Ag5Ti2 (I4/mmm), uniaxial strain ε = +0.75% along [100] | EAM (force field) | cell volume per atom: 17.5 Å3/atom
Pt2ZrSe3Te3 (P3m1) | optB88-vdW | cell volume per atom: 25.8 Å3/atom
Y8ON (C2) | GGA-PBEsol | cell volume per atom: 27.7 Å3/atom
Pb6CdSTe6 (R3m), -0.5% biaxial strain in the (0001) plane | r2SCAN meta-GGA | cell volume per atom: 32.4 Å3/atom
TiCs2F2Cl4 (C2/m) | GGA-PBEsol | cell volume per atom: 27.9 Å3/atom
CO2-III (Cmce) | rVV10 | cell volume per atom: 14.0 Å3/atom [measured: CO2 (Pa-3): volume 14.82 Å³/atom (150 K, diffraction)]
Mg2SrSb2O8 (R-3) | GGA-PBEsol | cell volume per atom: 13.2 Å3/atom
In4NaI5 (R-3m) | GGA-PBEsol | cell volume per atom: 38.3 Å3/atom
Ga4Al2AsSb5 (C2), -1% biaxial strain in the (001) plane | MACE-MPA-0 (machine-learned potential) | cell volume per atom: 28.4 Å3/atom
MgNi2Ga (P42/mmc) | MACE-MPA-0 (machine-learned potential) | cell volume per atom: 13.2 Å3/atom
In2AgNaSe4 (Fmm2) | GGA-PBEsol | cell volume per atom: 28.6 Å3/atom
PtTi3S4Te4 (P2/m) | rev-vdW-DF2 | cell volume per atom: 23.3 Å3/atom
ordered Nb2In0.5Al0.5C (P-6m2) | GGA-PBEsol | cell volume per atom: 14.9 Å3/atom
GaZnLa (Ima2) | PET-OMat-S (machine-learned potential) | cell volume per atom: 22.9 Å3/atom
Ga3Al2AsNP3 (C2221) | PET-MAD-S 1.6 (machine-learned potential) | cell volume per atom: 18.4 Å3/atom
Ga3CoSc4 (Pmm2) | GGA-PBEsol | cell volume per atom: 18.1 Å3/atom
ordered GeSe0.5Te0.5 (P21/m) | rev-vdW-DF2 | cell volume per atom: 25.6 Å3/atom
ZnIrF6 (P-31c) | GGA-PBEsol | cell volume per atom: 12.3 Å3/atom
Hf2CAs (P63/mmc) | optPBE-vdW | cell volume per atom: 16.1 Å3/atom
D019 WCo3 (P63/mmc), -2.4% biaxial strain in the (0001) plane | HSE06 hybrid DFT (remark: doubtful) | cell volume per atom: 11.1 Å3/atom [measured: unstrained WCo3 (P63/mmc): volume 11.69 Å³/atom (diffraction)]
BiCsTe2 (R3m) | GGA-PBEsol | cell volume per atom: 39.7 Å3/atom
MgNi4Ga3 (R-3m), at 8 GPa | GGA-PBEsol | cell volume per atom: 11.6 Å3/atom
Pt2RuTiSi5 (P3m1) | PET-OMat-S (machine-learned potential) | cell volume per atom: 16.2 Å3/atom
Ru5W2 (R-3m), +2.4% biaxial strain parallel to (0001) | r2SCAN meta-GGA | cell volume per atom: 14.8 Å3/atom
InAg7 (Fm-3m) | HSE06 hybrid DFT | cell volume per atom: 18.2 Å3/atom
AuAgTa3 (Cm) | GGA-PBEsol | cell volume per atom: 17.2 Å3/atom
Cu3Bi2YO6 (C2/m) | MACE-MPA-0 (machine-learned potential) | cell volume per atom: 16.8 Å3/atom
HgCsN3O6 (R3), -3% biaxial strain parallel to (0001) | r2SCAN meta-GGA | cell volume per atom: 15.1 Å3/atom
Ni4Ru3FeTi4Mg4 (P-43m) | SG4 | cell volume per atom: 13.5 Å3/atom
ScInSe3 (P2/m) | GGA-PBEsol | cell volume per atom: 29.3 Å3/atom
ScLaZn6 (P4/mmm) | WC | cell volume per atom: 16.8 Å3/atom
ZnInCsF6 (P312) | r2SCAN meta-GGA | cell volume per atom: 19.2 Å3/atom